formula & space group & system & method & remark & result & expt. \\
\hline
CaTl & R$\bar{3}$m & - & DFT (PBEsol) & - & lattice constant a 5.396 Å; lattice constant c 6.606 Å; density 7.310 g/cm³; mean distance to the nearest neighbour 3.303 Å; mean distance from Tl to its 8 nearest neighbours 3.304 Å & - \\
Ca$_{4}$S$_{3}$O & Pm$\bar{3}$m & - & DFT (PBEsol) & - & formation energy -2.24 eV per atom & - \\
TiAl & I4$_{1}$/amd & - & DFT (PBEsol) & without LO-TO splitting & highest zone-center phonon frequency 348 cm⁻¹ & - \\
Ta$_{3}$TiC$_{4}$ & I4/mmm & - & r2SCAN meta-GGA & - & formation energy -0.87 eV per atom & - \\
Ba & Im-3m & - & DFT (PBEsol) & - & Poisson's ratio (Hill average) 0.222; longitudinal speed of sound in a polycrystal 2.122 km/s; transverse speed of sound in a polycrystal 1.269 km/s; elastic Debye temperature 107.9 K & Poisson's ratio = 0.28 (bcc, polycrystal, derived from measured elastic moduli), longitudinal speed of sound = 2080 m/s, or 2.08 km/s (bcc, 293 K), transverse speed of sound = 1160 m/s (W type (bcc)), Debye temperature = 110 K (approximate value) \\
LuPO$_{3}$ & R$\bar{3}$c & - & DFT (PBEsol) & - & lowest optical phonon at the zone centre (negative if imaginary) -568.5 cm⁻¹ & - \\
NaPCO & R3m & - & SevenNet-0 (machine-learned potential) & - & volume 22.7 Å³ per atom & - \\
ordered Al$_{0.5}$In$_{0.5}$ & P4/mmm & - & DFT (PBEsol) & doubtful: the cell and its end members may not have kept one structure & energy of mixing from Al and In in the Fm-3m structure 152.4 meV/atom & - \\
bcc Li & - & (001) in-plane biaxial strain of +1.6% & DFT (PBEsol) & - & density 0.572 g/cm³; mean distance to the nearest neighbour 2.971 Å; shortest distance from Li to its first shell of neighbours 2.971 Å; longest distance from Li to its first shell of neighbours 2.971 Å; strain normal to the (001) plane -3.578 % & unstrained Li (Im-3m): density = 0.5326 g/cm³ (single crystal, 298 K) \\
BaO & Fm$\bar{3}$m & keeping the SrO lattice & DFT (PBEsol) & - & hole mass (harmonic mean over directions) 0.739 m_e & - \\
cubic K$_{2}$SiF$_{6}$ & Fm$\bar{3}$m & under 6 GPa pressure & DFT (PBEsol) & - & calculated smallest direct gap 8.326 eV & K2SiF6 (Fm-3m) at ambient pressure: optical gap = 9.6 eV (powder, 7.3 K, exciton peak in synchrotron VUV luminescence excitation spectrum) \\
Sn$_{3}$PbTe$_{4}$ & Pm$\bar{3}$m & - & HSE06 hybrid DFT & doubtful: it includes the strain energy of another functional's geometry & energy of mixing from PbTe and SnTe in the Fm-3m structure 6.618 meV/atom & - \\